Computed values

Q: What does a hybrid's calculation of manganese's light (HSE06 ΔSCF on r2SCAN+U's structure, scaled to measurement) give for Tl2CaCdF6 in Pmma?
A: The Mn²⁺ emission energy is 2.26 eV.